Simulation summary

PBEsol+D3(BJ) predicts that Ga2Al2As3Sb (space group Cmm2) (+3% uniaxial strain along [010]) has a computed Eg^dir of 0.222 eV. hybrid DFT (HSE06) gives K2H2S (space group I4/mmm) a computed Eg^dir of 4.769 eV. hybrid DFT (HSE06) predicts that Fr6SSeTe2 (space group P3, trigonal) has a computed Eg^dir of 2.387 eV. mTASK predicts that CaIn2O4 (space group Cmcm, orthorhombic) (ε_biax = +1% in the (100) plane) has a computed Eg^dir of 3.313 eV. Measurements on unstrained CaIn2O4 (orthorhombic, Pnma) find a band gap of 3.88 eV (powder, diffuse reflectance).